DFT results

DFT-PBEsol predicts that CsCl-type ScRu (biaxially strained by -0.5% in the (001) plane) (remark: doubtful: the k-mesh, or the interpolation on it, may be too coarse) has an ab-plane electron-phonon resistivity at 300 K of 7.857 uOhm cm, a phonon-limited resistivity along the c axis at 300 K of 7.592 uOhm cm, an electron-phonon mass enhancement parameter λ of 0.421 and an electronic mean free path at T = 300 K of 9.506 nm. DFT-PBEsol predicts that ZnSiN2 (space group R-3m) (+3% uniaxial strain along [1-100]) has a calculated E_g of 2.03 eV. DFT-PBE predicts that rock-salt lutetium monosulfide ((001) plane strained biaxially by +1.5%, remaining dimensions unchanged) has an electronic density of states near the Fermi level (within about 0.2 eV) of 0.445 states/eV per atom, an average Fermi velocity of 8.683 10⁵ m/s, a strain energy E_s of 6.705 meV per atom and a mean in-plane stress (negative in compression) of 3.735 GPa. rev-vdW-DF2 predicts that B1 barium selenide (ε_[111] = -3%, uniaxial) has a strain energy E_s of 4.300 meV per atom and a uniaxial tensile stress (negative in compression) of -1.192 GPa. DFT-PBEsol predicts that tetragonal NaAlSi (space group #129) has a ρλ along the c-axis of 587.7 10⁻¹⁶ Ω m². EAM (force field) predicts that trigonal TaW2 (space group #164) has a mean atomic volume of 16.5 Å^3/atom. optB88-vdW predicts that tetragonal BAlP2 (space group #115) has a hole effective mass (harmonic mean over directions) of 0.329 m0. WC gives Ru2PtNi (space group P-6m2) (remark: doubtful: the average over energy may be far from the value at the Fermi level itself, and can even change the other way) an electronic density of states near the Fermi level (within about 0.2 eV) of 1.236 states/eV per atom. DFT-PBEsol predicts that rhombohedral HfNbC2 (space group #166) (remark: without LO-TO splitting) has a highest optical phonon frequency at Γ of 698 cm-1. DFT-PBEsol predicts that orthorhombic B2AlN3 (space group #44) has a lowest Γ-point phonon frequency excluding acoustic modes (imaginary reported as negative) of 349.4 cm-1, a mean κ_lat (T = 300 K) of 153.7 W/(m·K) and a directionally averaged lattice thermal conductivity at 300 K without isotope scattering of 163.1 W/(m·K). revPBE predicts that hexagonal YPt5 (space group #191) has a heat of formation of -0.67 eV/atom. SevenNet-0 (machine-learned potential) gives cubic rhenium trioxide a mean atomic volume of 13.6 Å^3/atom. As measured, ReO3 (Pm-3m) has a volume of 13.02 Å³/atom (diffraction).